Computed values

Formula  Space group  Case  expt.  Functional  Remark  Result
cubic CuGa4 intermetallic  Im-3m  -  -  LDA  -  mean density of states in a window of roughly ±0.4 eV centred on EF 0.394 states/eV per atom
monoclinic InAlO3 (indium aluminum oxide)  Cm  (010) in-plane biaxial strain of -1%  -  PBEsol  -  calculated band gap Eg 1.91 eV
β-NiMn  -  -  volume = 13.23 Å³/atom (diffraction)  MEAM (force field)  -  volume per atom 11.7 Å³ per atom
hcp Re  -  pressure: 2.5 GPa  -  LDA  -  mean density of states in a window of roughly ±0.2 eV centred on EF 0.829 states/eV per atom; mean carrier speed at the Fermi energy 5.803 10⁵ m/s
trigonal Hg4SSeTe2  P3m1  +2.4% [0001] uniaxial strain, lateral dimensions fixed  -  PET-OMAD-S (machine-learned potential)  -  strain energy 4.272 meV atom⁻¹; uniaxial tensile stress (negative in compression) 1.818 GPa
trigonal PtS2 (platinum sulfide)  P-3m1  -1.5% [11-20] uniaxial strain, lateral dimensions fixed  unstrained PtS2 (P-3m1): band gap = 0.95 eV  PBE+D3(BJ)  -  calculated band gap Eg 0.00 eV
SbVSe4  -  nanosheet, uniaxially strained in-plane by +0.8%, normal to a shortest lattice vector  -  PBEsol  -  magnetic moment 0.04 μ_B/atom
YNi2Si2  I4/mmm  -0.8% uniaxial strain along [100]  -  LDA  -  mean density of states in a window of roughly ±0.2 eV centred on EF 0.619 states/eV per atom
trigonal MgZn2O3 (magnesium zinc oxide)  P3m1  (0001) in-plane biaxial strain of +1.5%  MgZn2O3 (alloy, P63mc): band gap = 3.99 eV (film, optical transmission)  HSE06@PBE  -  calculated band gap Eg 2.95 eV
rhombohedral MgZnTe2 (magnesium zinc telluride)  R3m  pressure: 1.5 GPa  -  r2SCAN  -  calculated smallest direct gap 2.044 eV
Hf2ZrTiO8  Amm2  -  -  SevenNet-l3i5 (machine-learned potential)  -  volume per atom 11.2 Å³ per atom
hexagonal TaC (tantalum carbide)  P6_3/mmc  -  TaC (fcc, Fm-3m): formation enthalpy = -150.7 kJ/mol, or -0.781 eV/atom (298 K)  PBE  -  enthalpy of formation -0.47 eV per atom
rhombohedral CaZnFe4O8 (calcium zinc iron oxide)  R3m  -  -  rigid-ion Morse (force field)  -  volume per atom 10.9 Å³ per atom
fluorite-type NiSi2  -  +3.6% [001] uniaxial strain, lateral dimensions fixed  -  GFN1-xTB (tight binding)  -  lowest ω_opt(Γ) (< 0 if imaginary) 126.5 1/cm
Ti3VSi8  C222  -  -  SCAN  doubtful: it includes the strain energy of another functional's geometry  enthalpy of formation -0.50 eV per atom
orthorhombic AlB5N6  Amm2  -  -  revTPSS  -  calculated band gap Eg 2.43 eV